DFT results

formula & symmetry & functional & V/N [Å³ per atom] & experiment \\
\hline
O3RuSr & P6_3/mmc, No. 194 & DFT-r2SCAN & 12.6 & O3RuSr (Pnma): volume = 12.08 Å³/atom (diffraction) \\